Relaxed structures from a DFT study of La on B's site in BN (P63/mmc)

They can include metastable forms and reference structures, such as a clean host or a free molecule. Learned potentials proposed many of the starting structures, and made any amorphous part.

A periodic cell (B47LaN48, charge -3, net moment 1 μB), relaxed in DD-RSH-CAM with forces of up to 0.12 eV/Å left:
96
Lattice="3.7508 -6.4965 6.5286 -7.5016 0 6.5286 -5.001 -8.662 0" pbc="T T T"
La -4.487 -7.5 0.432
N -6.356 -8.003 1.753
N -5.006 -5.654 1.82
B -1.272 -5.054 1.807
N -3.759 -3.573 1.798
N -1.263 -3.607 1.763
B -2.52 -2.881 1.781
B -0.011 -2.863 1.798
N -2.543 -1.463 1.766
B -1.298 -0.722 1.846
B -3.79 -5.016 1.91
N -0.015 -1.441 1.933
B -3.701 -9.35 2.002
N -2.506 -5.778 1.982
B -2.447 -7.248 2.204
N -3.534 -8.053 2.717
B -3.738 -7.953 4.288
N -5.018 -7.208 4.714
N -2.518 -11.551 4.837
B -2.528 -10.111 4.829
N -8.761 -9.377 4.845
N -3.763 -9.4 4.803
N -1.258 -9.381 4.845
B -8.759 -7.928 4.816
B -6.241 -7.923 4.792
N -2.485 -7.201 4.809
B -5.007 -5.796 4.807
N 1.239 -5.046 4.821
B -5.013 -1.439 4.832
B -3.759 -12.263 4.857
N -5.014 -11.548 4.922
B -7.503 -10.095 4.882
B -4.994 -10.096 4.858
N -6.261 -9.377 4.858
B -1.261 -7.93 4.868
N -7.513 -7.209 4.867
N 0.005 -7.214 4.898
B -7.504 -5.771 4.857
B -2.499 -5.785 4.887
B 0.003 -5.765 4.894
N -6.259 -5.049 4.893
N -3.756 -5.05 4.881
N -1.25 -5.045 4.947
B -6.255 -3.614 4.879
B -3.757 -3.614 4.909
B -1.253 -3.605 4.939
N -5.009 -2.883 4.896
N -2.51 -2.881 4.932
N -2.523 -5.77 8.043
N -6.258 -12.272 8.096
B -7.502 -11.552 8.117
B -4.992 -11.556 8.12
N -5.007 -10.102 8.112
B -6.251 -9.385 8.118
B -3.764 -9.365 8.117
N -6.253 -7.938 8.116
N -3.77 -7.924 8.088
N -1.277 -7.929 8.14
B -5.013 -7.206 8.083
B -2.52 -7.21 8.073
N -5.021 -5.766 8.088
B -1.271 -5.055 8.092
B -3.767 -5.049 8.075
N -3.75 -3.614 8.102
B -3.761 -13.742 8.208
N -3.758 -12.268 8.168
B -2.485 -11.525 8.241
N -7.493 -10.11 8.153
N -2.527 -10.065 8.2
B -1.267 -9.37 8.217
B -7.5 -7.218 8.216
B -0.024 -7.217 8.196
N -7.513 -5.771 8.235
N -0.046 -5.777 8.167
B -6.269 -5.039 8.175
N -6.26 -3.604 8.228
B -4.994 -2.887 8.228
N -9.963 -10.139 8.348
B -8.741 -9.4 8.302
N -8.721 -7.946 8.353
B -7.517 -14.432 11.039
N -8.761 -13.714 10.991
N -6.257 -13.704 11.241
N -2.509 -7.224 11.23
B -6.255 -12.254 11.28
N -7.494 -11.536 11.28
B -7.513 -10.104 11.345
B -3.759 -7.949 11.284
N -5.003 -7.231 11.278
B -4.994 -5.763 11.282
B -8.76 -12.295 11.362
N -5.003 -11.541 11.365
B -5.009 -10.101 11.376
N -6.254 -9.38 11.375
N -3.755 -9.386 11.375
B -6.251 -7.937 11.369
